Simulation summary

Task: estimate the DFT (PBE) result for Tl3AsSe3 (R3m).
Answer: lowest zone-center optical phonon frequency (negative if imaginary) 17.21 1/cm

Q: What does MS2 give for In (Im-3m) (+2% uniaxial strain along [111])?
A: The mean atomic volume is 25.6 Å3/atom.
In experiments on unstrained In (I4/mmm), the volume is 26.02 Å³/atom (diffraction).

Q: What does DFT-LDA give for PdPtSi₂ (P2₁/m, No. 11) (at the lattice parameters of PdNiSi₂)?
A: The density of states N(E) averaged over approximately EF ± 0.2 eV is 0.239 states/eV per atom.

Task: estimate the revPBE result for corundum-type Cr₂O₃.
Answer: largest on-site spin moment 2.563 μB
When it is measured, the ordered moment is 2.8 μB (corundum, for Cr, neutron diffraction).

Q: What does DFT (PBE) give for V₂FeNi₃Ga₂ (Pn3̄m, No. 224)?
A: The enthalpy of formation is -0.27 eV per atom.

Q: What does HSE06 hybrid DFT give for Ru₄Ge₃Si (R3, No. 146) ((112̄0) in-plane biaxial strain of +2%, no out-of-plane cell relaxation) (remark: doubtful: the step to a band edge, which was taken from another method's bands, may not hold here)?
A: The theoretical smallest direct gap is 0.698 eV.

Task: estimate the HSEsol result for cassiterite (SnO₂) ((001) biaxial strain, ε = +1%).
Answer: theoretical smallest direct gap 2.165 eV
In experiments on unstrained SnO2 (P42/mnm), the band gap is 3.6 eV (300 K, optical).

Q: What does r2SCAN meta-GGA give for FeCoNi₂ (Pmm2, No. 25) (+1% [001] uniaxial strain)?
A: The total magnetic moment per atom is 1.52 μB/atom.

Task: estimate the GLLB-SC result for MoWS₄ (P6̄m2, No. 187) ((0001) biaxial strain, ε = +1.6%).
Answer: effective mass of electrons 0.62 mₑ

Q: What does MACE-MPA-0 (machine-learned potential) give for Sr2TiSnO6 (P4/mmm) (at 4 GPa)?
A: The mean atomic volume is 12.7 Å3/atom.

Q: What does DFT (PBEsol) give for HfGe (Cmcm, No. 63) (remark: doubtful: it includes the strain energy of another functional's geometry)?
A: The enthalpy of formation is -0.51 eV per atom.

Task: estimate the DFT (PBEsol) result for PtNiAl₃ (P3m1, No. 156) ((112̄0) biaxial strain, ε = -1.5%).
Answer: mean atomic volume 14.5 Å3/atom

Q: What does DFT (PBEsol) give for BaF₂ (P6̄2m, No. 189)?
A: The theoretical density is 5.613 g/cm³, the ⟨dNN⟩ is 2.639 Å, the length of lattice vector a is 6.753 Å, the lattice constant c is 3.940 Å and the average F-site bond length (first coordination sphere) is 2.864 Å.
Experiment gives BaF2 (Fm-3m) a density of 4.89 g/cm³ (undoped).

Task: estimate the DFT (PBE) result for NaCrMn₃O₈ (P1̄, No. 2) (remark: doubtful: the gap is so narrow that the bands may be inverted).
Answer: effective mass of electrons 2.18 mₑ

Task: estimate the GLLB-SC result for KAgBrI (R3m, No. 160) (pressurized to 1.5 GPa).
Answer: theoretical VBM–CBM gap 4.06 eV

Task: estimate the r2SCAN meta-GGA result for monoclinic HfO₂ (P2₁/c, No. 14) ((001) in-plane biaxial strain of +1.5%, no out-of-plane cell relaxation).
Answer: theoretical VBM–CBM gap 4.50 eV
In the lab, unstrained HfO2 (monoclinic, P21/c) shows a band gap of 5.7 eV.

Q: What does PBEsol+U give for LaYV2O6 (P4/mmm) (remark: not the ground state; doubtful)?
A: The spin polarization ratio near the Fermi energy is 42.51 % and the largest on-site spin moment is 0.913 μB.

Q: What does MACE-MPA-0 (machine-learned potential) give for Ir₂Cu (I4/mmm, No. 139)?
A: The lowest zone-center optical phonon frequency (negative if imaginary) is 123.7 1/cm.

Q: What does PBE+U give for RbK₂MnO₃ (C2/m, No. 12)?
A: The mean atomic volume is 19.6 Å3/atom.

Task: estimate the DFT-LDA result for Ag₂TaNbO₆ (R3, No. 146).
Answer: theoretical VBM–CBM gap 1.92 eV

Task: estimate the HSE06@PBE result for alpha-MgSO₄.
Answer: theoretical smallest direct gap 7.526 eV

Task: estimate the DFT (PBEsol) result for FeF₂ (P4₂/mnm, No. 136).
Answer: mean atomic volume 11.6 Å3/atom
Experimentally, it has a volume of 12.17 Å³/atom (diffraction).

Task: estimate the DFT (PBEsol) result for InFe₃O₆ (R3, No. 146).
Answer: length of lattice vector a 5.135 Å, lattice constant c 13.83 Å, theoretical density 5.967 g/cm³, ⟨dNN⟩ 1.950 Å, minimum distance from O to its nearest neighbors 1.927 Å and longest O–X distance (X = first-shell neighbor) 2.262 Å

Task: estimate the DFT (PBE) result for HfWN2 (P-6m2) (-2.4% uniaxial strain along [0001], other dimensions held).
Answer: density of states N(E) averaged over approximately EF ± 0.2 eV 0.367 states/eV per atom, elastic strain energy 9.089 meV/atom and uniaxial normal stress (compression negative) -10.80 GPa

Q: What does DFT (PBEsol) give for AlAsO₄ (I4̄, No. 82) ((001) biaxial strain, ε = -1.6%)?
A: The mean atomic volume is 16.2 Å3/atom.
Measurements on unstrained AlAsO4 (P3121) find a volume of 13.61 Å³/atom (173 K, diffraction).

Task: estimate the PW91 result for Co4Pt2TiNiAl8 (Imm2) (+3% biaxial strain in the (001) plane).
Answer: density of states N(E) averaged over approximately EF ± 0.4 eV 0.551 states/eV per atom

Q: What does DFT-LDA give for Co₂AlPb₂ (P3̄m1, No. 164) ((0001) biaxial strain, ε = +2%)?
A: The mean atomic volume is 18.3 Å3/atom.

Task: estimate the SevenNet-l3i5 (machine-learned potential) result for CuFeV2O7 (C2) (+0.8% biaxial strain in the (010) plane).
Answer: mean atomic volume 12.4 Å3/atom

Task: estimate the DFT (PBEsol) result for NbCrGe (P6̄2m, No. 189) (uniaxial ε_[0001] = +4.5%, ε⊥ = 0).
Answer: ⟨dNN⟩ 2.532 Å, minimum distance from Cr to its nearest neighbors 2.426 Å and longest Cr–X distance (X = first-shell neighbor) 2.953 Å

Q: What does rev-vdW-DF2 give for Sc₂Ge₂Te₅ (P3̄m1, No. 164) (ordered P3̄m1 structure with 14% unlike-atom pairs)?
A: The theoretical density is 5.635 g/cm³, the ⟨dNN⟩ is 2.843 Å, the length of lattice vector a is 4.100 Å and the lattice constant c is 35.35 Å.

Q: What does DFT (PBE) give for LaAlP2 (P3m1)?
A: The mean atomic volume is 28.1 Å3/atom.

Task: estimate the r2SCAN meta-GGA result for Na₃F₂Cl (C2/c, No. 15).
Answer: mean atomic volume 15.7 Å3/atom